First-principles data

PBE0 run on demicheleite-(Cl) (bismuth sulfide chloride) (space group #62) (remark: it relaxed far from the starting structure) finished: computed energy gap = 3.40 eV [measured: band gap 1.89 eV (SbSI type)]
PBEsol run on NaI (space group Fm-3m) finished: optical dielectric constant = 3.48 [measured: electronic permittivity 2.91 (NaCl type)]
vdW-DF2 run on MgO (space group Fm-3m) (remark: without LO-TO splitting) finished: highest optical phonon frequency at Γ = 350 cm⁻¹ [measured: highest zone-centre phonon 401 cm⁻¹ (rocksalt, powder, IR absorption)]
HSE06 run on PtHg (space group P4/mmm) finished: length of lattice vector a = 3.000 Å, lattice parameter c = 3.894 Å [measured: a = 2.971, c = 3.825 Å (diffraction)]
B3LYP run on K4Si23 (space group #223) finished: E_f = 0.07 eV atom⁻¹
BLYP run on lacunar spinel Nb4GaS8 finished: length of lattice vector a = 10.278 Å [measured: a = 9.985 Å (293 K, diffraction)]
PBE run on lanthanum magnesium titanate (space group #14) finished: E_f = -3.25 eV atom⁻¹
rVV10 run on A15 AuZr3 finished: E_f = -0.32 eV atom⁻¹
vdW-DF2 run on tetragonal thallium indium ditelluride (space group #140) finished: longitudinal sound velocity = 2.22 km/s, shear wave velocity = 1.20 km/s, Debye temp. = 116 K [measured: Debye temperature 148 K (TlSe type)]
r2SCAN+rVV10 run on zircon-type scandium orthophosphate finished: cohesion energy = 6.42 eV atom⁻¹
revPBE run on Zn3P2S8 (space group #118) finished: cell volume per atom = 23.1 A^3/atom [measured: volume 21.31 Å³/atom (diffraction)]
vdW-DF-cx run on CeAl2 (space group Fd-3m) finished: C33 = 165 GPa, C44 = 41.3 GPa, C66 = 41.3 GPa